Computed values

crystal & space group & case & experiment & method & remark & result \\
\hline
CuIn3Sb2Te2 & P-4m2 & - & - & HSEsol & - & computed lowest direct bandgap 0.56 eV; computed Eg^SOC 0.32 eV; volumetric mass density 5.94 g cm⁻³; decomposition energy ΔEd (compound minus competing phases) 10 meV/atom \\
Sc2FeSi2 & C2/m & - & - & r2SCAN & - & average interband ε2 from 800 to 2500 nm 32.5; average 700–1350 nm optical absorption per particle volume for a small spherical nanoparticle in water 5.0 μm² per μm³; average 400–700 nm optical absorption per particle volume for a small spherical nanoparticle in water 15.7 μm² per μm³ \\
hexagonal Sr5V3O13 & P6_3/m & - & - & r2SCAN & - & lowest optical phonon frequency 30 cm⁻¹ \\
monoclinic Mg2Ge2AsP3 & C2 & - & - & r2SCAN & - & largest principal value of the r2SCAN BTE lattice thermal conductivity tensor at 300 K 18.80 W/mK \\
rhombohedral Y3GaO6 & R-3 & spin-paired calculation & - & r2SCAN & - & shear modulus μ 64 GPa; tensile modulus 169 GPa \\
hexagonal Y2InSe & P6_3/mmc & - & - & r2SCAN & - & incompressibility 66 GPa \\
hexagonal Zr3Cu4Si2 & P-62m & - & - & r2SCAN & - & lowest intraband plasma frequency over all polarization directions 2.04 eV; intraband plasma frequency maximised over crystal directions 2.30 eV; a-axis plasma frequency 2.04 eV; plasma frequency ωp along b 2.04 eV; plasma frequency ωp along c 2.30 eV; √⟨v_F²⟩ 2.58 10⁵ m/s \\
monoclinic SbAs3Te6 & P2_1/m & - & - & r2SCAN+rVV10 & - & volume per atom 31.4 A^3/atom \\
tetragonal Hf3P & P4_2/n & - & - & r2SCAN & - & volumetric mass density 12.47 g cm⁻³; decomposition energy ΔEd (compound minus competing phases) -38 meV/atom; atomisation energy per atom 6.48 eV atom⁻¹; density of states at the Fermi level 0.54 per eV per atom \\
crichtonite-type BaMn3Ti18O38 & - & - & volume = 10.95 Å³/atom (diffraction) & r2SCAN+U & - & volume per atom 11.0 A^3/atom \\
Ag2BeSnS4 & I-42m & - & - & HSE06 with spin-orbit coupling where it matters, averaged at 300 K, over all directions & - & HSE06 mean hole effective mass mh* 0.91 m₀ \\
orthorhombic Zr4InC2 & Cmcm & - & - & r2SCAN & - & computed energy band gap 0.00 eV \\
tetragonal In4As3Te & I-42m & - & - & r2SCAN & - & magnetic moment 0.00 μB per atom \\
hexagonal Zr4InC3 & P6_3/mmc & - & - & G₀W₀@r2SCAN & - & excited-electron lifetime at 2 eV from one-shot GW 9.6 fs; λ_IMFP of electrons at an energy of 2 eV (G0W0) 3.9 nm; λ_IMFP of electrons at an energy of 5 eV (G0W0) 0.7 nm; inelastic lifetime τ of 2 eV holes in the G0W0 approximation 14.1 fs; hot-hole inelastic mean free path λh at 2 eV from one-shot GW 4.8 nm \\
cubic MgNi2Sn & Fm-3m & - & - & r2SCAN & - & energy width of the hyperbolic regime 0.00 eV; C* value in CIELAB colour space 9; L* colour parameter 70; a* (redness/greenness) -5; CIELAB b* -7; minimum ħω_p over polarizations 6.54 eV \\
monoclinic Sc2ZrN3 & C2/m & - & - & r2SCAN, from the Fermi surface & - & average plasma frequency ωp 5.56 eV \\
O3-type NaCrS2 & - & - & - & HSE06 & - & computed lowest direct bandgap 2.83 eV \\
tetragonal Ba5Y8Mn4O21 (110) surface & I4/m & - & - & r2SCAN+U & - & IP 2.93 eV \\
triclinic Ag3Mo3O9(AsO4) & P-1 & - & - & HSE06 & - & computed lowest direct bandgap 3.23 eV; volumetric mass density 5.26 g cm⁻³; decomposition energy ΔEd (compound minus competing phases) -4 meV/atom \\
Ti3WC4 & R-3m & - & - & r2SCAN, from the Fermi surface & - & average plasma frequency ωp 4.37 eV \\
triclinic Ca4Fe9O17 & P1 & - & - & r2SCAN+U & the magnetic order is undecided & magnetic moment 0.00 μB per atom \\
tetragonal MnCo3Ga4 & I4/mmm & - & - & r2SCAN & - & formation energy from the elements -0.12 eV atom⁻¹ \\
monoclinic SiTeS & P2_1/c & - & - & vdW-DF-cx & - & formation energy from the elements -0.30 eV atom⁻¹ \\
Cu2ZnSiSe4 & Pmn21 & - & band gap = 2.2 eV (wurtz-stannite, indirect, E parallel to c, extrapolated to 0 K) & HISS & - & computed Eg (HISS) 2.15 eV; computed difference between the lowest direct and fundamental band gaps (E_dir − Eg) in HISS 0.00 eV \\